Simulation summary

Sn4Ba8S15 in Pca21 / DFT-HSE06 / lattice constant a 28.890 Å / cell parameter along the b axis 8.640 Å / unit-cell parameter c 25.519 Å
rock-salt CrN in Fm-3m / MS2 (remark: in its own antiferromagnetic order) / magnetic moment 0.00 μB per atom
1T-VSe2 in P-3m1 / optB86b-vdW / average volume per atom 19.8 Å³/atom
1T-PtS2 / OFR2 (remark: without LO-TO splitting) / ω_max(Γ) 336 cm⁻¹ [expt.: PtS2 (P-3m1): highest zone-centre phonon = 343 cm⁻¹ (film, Raman)]
rock-salt PrAs / DFT-PBEsol / formation energy from the elements -1.51 eV per atom [expt.: formation enthalpy = -73.4 kcal/mol (NaCl structure)]
TiMn2 in P63/mmc / DFT-PBE / lattice constant a 4.731 Å / unit-cell parameter c 7.818 Å [expt.: a = 4.835, c = 7.933 Å (C14)]
Bi2O2Se in I4/mmm / DFT-PBEsol / lattice constant a 3.873 Å / unit-cell parameter c 12.150 Å [expt.: a = 3.88, c = 12.16 Å (tetragonal layered)]
Ga4Pb4GeS12 in P-421c / B3LYP / average volume per atom 26.6 Å³/atom [expt.: volume = 23.43 Å³/atom (293 K, diffraction)]
defect chalcopyrite Ga2HgS4 in I-4, on the r2SCAN structure / QSGW with the vertex / calculated energy band gap 3.12 eV [expt.: band gap = 2.84 eV (single crystal, photoelectric measurements)]
scheelite-type GdLiF4 / DFT-r2SCAN / bulk modulus 87 GPa [expt.: bulk modulus = 76 GPa (Birch-Murnaghan fit)]
diamond cubic Si in Fd-3m / PET-OMat, harmonic, on a structure that the potential relaxed and DFT didn't (remark: without LO-TO splitting) / ω_max(Γ) 506 cm⁻¹ [expt.: highest zone-centre phonon = 15.56 THz (diamond, Raman spectroscopy)]
olivine-type NiLiPO4 / PBE0 (remark: without LO-TO splitting) / ω_max(Γ) 1160 cm⁻¹
Pt3Ho in Pm-3m / revPBE / lattice constant a 4.130 Å [expt.: a = 4.064 Å (diffraction)]
CrAs in Pnma / HSE06+D3 / formation energy from the elements -0.45 eV per atom
C15 LaRu2 in Fd-3m / r2SCAN+D4 / magnetic moment 0.10 μB per atom
γ-AlTi in P4/mmm / rVV10 / bulk modulus 117 GPa [expt.: AlTi (γ, P4/mmm): bulk modulus = 111 GPa]
Ca3ZrSi2O9 in P21/c / RPBE / formation energy from the elements -2.96 eV per atom
Li2SiO3 in Cmc21 / HSE06+D3 / calculated lowest direct bandgap 7.74 eV
orthorhombic perovskite FeTbO3 / r2SCAN0 / formation energy from the elements -3.05 eV per atom [expt.: formation enthalpy = -1384 kJ/mol (compiled experimental thermochemistry)]
Sr-åkermanite (MgSr2Si2O7) / PBE0 / formation energy from the elements -3.12 eV per atom [expt.: formation enthalpy = -921.74 kcal/mol (298 K)]
Gd2CuO4 in I4/mmm / PBE+D3 / formation energy from the elements -2.68 eV per atom
fluorite CdF2 in Fm-3m / revPBE / static k value 11.1 [expt.: static permittivity = 8.33 (fluorite, 298 K)]
HgBa2S5 in Pnma / RPBE / formation energy from the elements -1.08 eV per atom
K2Mg(CO3)2 in R-3m / HSEsol / average volume per atom 11.8 Å³/atom